Compound; Space group; Case; Method; Remark; Result; experimental value
K₃Ag₂AuAs₂; C2/m, No. 12; (001) plane strained biaxially by -1.2%; DFT (r2SCAN); -; "hole mass (harmonic mean over directions) 0.435 m_e; energy relative to the unstrained cell 1.236 meV/atom; mean in-plane stress, positive in tension -0.587 GPa"; -
CsRbCa₂Bi₂; P4mm, No. 99; -; DFT (PBEsol); doubtful; hole mass (harmonic mean over directions) 2.390 m_e; -
Pb₃Zn₃Se₄Te₂; P3m1, No. 156; -; DFT (PBEsol); doubtful: the gap is so narrow that the bands may be inverted; hole mass (harmonic mean over directions) 0.311 m_e; -
K₃Mg₂F₇; I4/mmm, No. 139; -; TM; -; hole mass (harmonic mean over directions) 3.391 m_e; -
Na₄HgP₂; R3̄m, No. 166; uniaxially strained by +1.5% along [0001], zero transverse strain; PBEsol+D3(BJ); -; hole mass (harmonic mean over directions) 0.733 m_e; -
SrS; Pm-3m; at 4.5 GPa; DFT (PBEsol); -; hole mass (harmonic mean over directions) 0.378 m_e; -
pyrite-type SiN₂; -; +2.4% biaxial strain parallel to (001), zero out-of-plane strain; optB86b-vdW; doubtful; hole mass (harmonic mean over directions) 0.728 m_e; -
PoAsBr; P3m1, No. 156; -; LDA (VWN); doubtful: the gap is so narrow that the bands may be inverted; hole mass (harmonic mean over directions) 0.140 m_e; -
CaNb2O6; Pbcn; -; DFT (r2SCAN); -; hole mass (harmonic mean over directions) 2.518 m_e; -
YCrO₃; Pnma, No. 62; uniaxial strain ∥ [100]: -0.8%; DFT (PBEsol); not the ground state; "hole mass (harmonic mean over directions) 2.125 m_e; largest spin moment on one atom 2.726 μB; energy relative to the unstrained cell 0.516 meV/atom; uniaxial stress, positive in tension -1.775 GPa"; unstrained YCrO3 (orthorhombic perovskite, Pnma): ordered moment 3 μB (for Cr, neutron diffraction)
Cd₄Ga₆O₁₂S; I4̄3m, No. 217; -; DFT (PBEsol); -; "hole mass (harmonic mean over directions) 0.756 m_e; median energy of the optical transitions 7.508 eV"; -
SO₂Cl₂; Fdd2, No. 43; at 1 gigapascals; r2SCAN+D3(BJ); doubtful: it relaxed to a cell whose proportions differ from the given one's by over 8%; hole mass (harmonic mean over directions) 4.341 m_e; -
2H-CuAlO₂; P6₃/mmc, No. 194; (101̄0) plane strained biaxially by +0.5%; DFT (PBEsol); doubtful; hole mass (harmonic mean over directions) 8.579 m_e; unstrained CuAlO2 (delafossite 3R, R-3m): hole mass 0.9 m_e (single crystal, in the basal plane, 300 K, ARPES)
CaNb₂Se₆; C2/m, No. 12; -; MS-B86bl; -; hole mass (harmonic mean over directions) 0.454 m_e; -
CdZnSnO4; Pmma; -2% uniaxial strain along [001]; DFT (r2SCAN); doubtful; hole mass (harmonic mean over directions) 3.212 m_e; -
Ag₃TlZrS₄; P4̄3m, No. 215; in the Ag₃TlTiS₄ lattice; WC; -; hole mass (harmonic mean over directions) 0.754 m_e; -
Bi₂O₂Se; I4/mmm, No. 139; -; DFT (r2SCAN); -; hole mass (harmonic mean over directions) 0.514 m_e; hole mass 2.41 m_e (single crystal, longitudinal, ARPES)
MgGeO₃; P4mm, No. 99; -; DFT (LDA); doubtful; hole mass (harmonic mean over directions) 1.152 m_e; -
H₂Ca₂O₃; P3̄m1, No. 164; uniaxial strain ∥ [112̄0]: +0.8%; hybrid DFT (HSE06); doubtful; hole mass (harmonic mean over directions) 1.496 m_e; -
GaBr₂I; C2/m, No. 12; at 4 gigapascals; optB88-vdW; -; hole mass (harmonic mean over directions) 1.210 m_e; -
Nb2MoO8; Cmm2; +1% biaxial strain in the (001) plane; MGGAC; -; hole mass (harmonic mean over directions) 2.300 m_e; -
SbS₂; C2/m, No. 12; (001) plane strained biaxially by -3%; r2SCAN+D3(BJ); -; "hole mass (harmonic mean over directions) 0.441 m_e; energy relative to the unstrained cell 13.46 meV/atom; mean in-plane stress, positive in tension -3.030 GPa"; -
InAlPAs; Pmm2, No. 25; at 1.5 gigapascals; GLLB-SC; -; hole mass (harmonic mean over directions) 0.253 m_e; -
CaSbNO₂; I4/mcm, No. 140; -; LAK; -; hole mass (harmonic mean over directions) 2.415 m_e; -
ordered CdS₀.₅Se₀.₅; P3m1, No. 156; strained +2.25% in shear between [112̄0] and [11̄00]; DFT (r2SCAN); -; "hole mass (harmonic mean over directions) 0.349 m_e; energy relative to the unstrained cell 0.665 meV/atom; shear stress 0.340 GPa"; -
GeSi₁₃; Cm, No. 8; at 1 gigapascals; DFT (LDA); -; hole mass (harmonic mean over directions) 0.218 m_e; -
RbKC2O2; Cmcm; -; DFT (r2SCAN); doubtful; hole mass (harmonic mean over directions) 2.604 m_e; -
Ca3Hf2S7; I4/mmm; -; LAK; -; hole mass (harmonic mean over directions) 0.699 m_e; -
vacancy-ordered double perovskite Rb₂PtCl₆; -; (001) plane strained biaxially by +1%; DFT (LDA); doubtful; hole mass (harmonic mean over directions) 2.646 m_e; -
TiGeO₄; I4₁/amd, No. 141; -; DFT (r2SCAN); doubtful; hole mass (harmonic mean over directions) 1.390 m_e; -
CaSnC2O6; R-3; +1.5% biaxial strain in the (0001) plane; DFT (r2SCAN); doubtful; hole mass (harmonic mean over directions) 2.530 m_e; -
Mg3CrO6; R3; -; DFT (PBEsol); -; "hole mass (harmonic mean over directions) 1.434 m_e; shear modulus (Hill average) 54.72 GPa; Young's modulus (Hill average) 143.4 GPa; elastic constant C11 239.2 GPa; elastic constant C12 92.41 GPa"; -